Computed values

According to PBEsol, hafnium ruthenium silicide (Hf₂RuSi₂) (space group P4/mbm, tetragonal) has a volume of 15.9 Å³/atom.
At the HSE06 level, ordered RbAl₀.₅In₀.₅BiH (space group Pm, monoclinic) shows a volume of 30.0 Å³/atom.
At the PBEsol level, Sr2Bi2O2Te3 (space group C2/m) shows a volume of 27.4 Å³/atom.
At the rVV10 level, copper sulphate (space group P2₁/m, monoclinic) (remark: not the ground state) shows a volume of 12.8 Å³/atom. As measured, CuSO4 (Pnma) has a volume of 11.27 Å³/atom (100 K, diffraction).
At the PET-OMAD-S (machine-learned potential) level, SbIn3S6 (space group P21/m) shows a volume of 22.8 Å³/atom.
At the PET-OMAD-S (machine-learned potential) level, cobalt monoboride (space group I4₁/amd, tetragonal) shows a volume of 7.6 Å³/atom. In the lab, CoB (Pnma) shows a volume of 7.86 Å³/atom (diffraction).
At the HSE06 level, magnesium orthogermanate (space group Pbam, orthorhombic) shows a volume of 9.7 Å³/atom. As measured, Mg2GeO4 (Fd-3m) has a volume of 10.01 Å³/atom (diffraction).
At the PET-OMat-S (machine-learned potential) level, intermetallic NiAg₇Al₈ (space group Pm-3m, cubic) shows a volume of 16.0 Å³/atom.
According to PBEsol, intermetallic Ru₂Rh₂Co₅Pt (space group C2/m, monoclinic) has a volume of 12.2 Å³/atom.
At the PET-OMAD-S (machine-learned potential) level, intermetallic Nb₂MoAl (space group Ama2, orthorhombic) shows a volume of 16.2 Å³/atom.
According to r²SCAN, potassium iron molybdenum oxide (KFeMo₂O₈) (space group P-3m1, trigonal) has a volume of 16.4 Å³/atom.
According to EAM (force field), Ni8Cu3 (space group C2/m) has a volume of 11.1 Å³/atom.